PBE predicts that SiMoO5 [Amm2] has an atomic volume of 11.6 Å³ per atom.

PBEsol predicts that WC-type molybdenum phosphide has an atomic volume of 14.1 Å³ per atom. Experimentally, it has a volume of 14.35 Å³/atom (diffraction).

MACE-MPA-0 (machine-learned potential) predicts that K2PdO2 (potassium palladium oxide) [Immm] has an atomic volume of 18.1 Å³ per atom.

PBEsol gives ordered Nb0.5Ta0.5Co2 [F-43m] an atomic volume of 12.2 Å³ per atom.

LDA predicts that silver tantalate [R-3c] has an atomic volume of 11.6 Å³ per atom. When AgTaO3 (R3c) is measured, the volume is 12.10 Å³/atom (diffraction).

PBEsol predicts that Sn5ZnP2BiAs [Amm2] has an atomic volume of 25.9 Å³ per atom.

SevenNet-0 (machine-learned potential) gives Ca3PbF8 (calcium lead fluoride) [Pm-3m] an atomic volume of 14.9 Å³ per atom.

PBE+SOC predicts that Sb [Pm-3m] has an atomic volume of 30.1 Å³ per atom. As measured, Sb (Pm-3m) has a volume of 31.55 Å³/atom (diffraction).

PBEsol gives Si4GeCSn2 [Cm] an atomic volume of 20.7 Å³ per atom.

PBE+D3(BJ) gives Bi3Se4 (bismuth selenide) [R-3m] (+0.8% strain applied along the [1-100] axis) an atomic volume of 28.3 Å³ per atom. As measured, unstrained Bi3Se4 (R-3m) has a volume of 29.67 Å³/atom (diffraction).

PBE predicts that LaAl2N3 (lanthanum aluminum nitride) [P-3m1] has an atomic volume of 11.6 Å³ per atom.

PBEsol gives fluorite-type cobalt disilicide [Fm-3m] (-1% equibiaxial strain in (001)) an atomic volume of 12.4 Å³ per atom. Experiment gives unstrained CoSi2 (Fm-3m) a volume of 12.87 Å³/atom (diffraction).